DFT results

According to PBE0@PBE, the (100) surface of Al2SeS (space group Pmn21) (7.5 Å film) has a theoretical energy gap of 3.00 eV.
At the AM05 level, GeSnO4 (space group P21/c) shows a theoretical energy gap of 0.75 eV.
According to r2SCAN, a (0001) slab of Ge3N4 (about 8 Å thick, with Sb for the outermost N) has a theoretical energy gap of 0.88 eV.
According to PBE+D3(BJ), a nanosheet of ordered SnS1.25Se0.75 (space group Cm) (2 layers) has a theoretical energy gap of 0.85 eV. Measurements on bulk SnS1.25Se0.75 (alloy, P-3m1) find an optical gap of 1.71 eV (300 K, piezoreflectance).
According to HSE06@PBE, the (001) surface of AlN (space group Fm-3m) (6.1 Å film) has a theoretical energy gap of 4.35 eV. Measurements on bulk AlN (wurtzite, P63mc) find a band gap of 5.9 eV (300 K).
According to PBE, the (110) surface of beta-Mg2P2O7 (space group C2/m) (10.0 Å film) has a theoretical energy gap of 4.95 eV.
At the r2SCAN level, the (001) VCa2N3 surface (space group C2/c) (5.7 Å film) shows a theoretical energy gap of 1.87 eV.
According to HSE06@PBE, ordered GeSb2Se0.5Te3.5 (space group Cm) (remark: doubtful: the step to a band edge, which was taken from another method's bands, may not hold here) has a theoretical energy gap of 0.40 eV.
According to PBEsol, ordered W0.5Mo0.5Ge2 (space group Cmme) has a theoretical energy gap of 0.00 eV.
At the PBE level, the (0001) A-type Sc2O3 surface (11.1 Å film) shows a theoretical energy gap of 3.84 eV. As measured, bulk Sc2O3 (Ia-3) has a band gap of 5.7 eV.
According to PBE, the (11-20) CuCoSi4 surface (space group R-3m) (5.8 Å film) has a theoretical energy gap of 0.00 eV.
According to TASK, ilmenite-type TiMgO3 has a theoretical energy gap of 4.45 eV. When it is measured, the band gap is 3.7 eV (geikielite).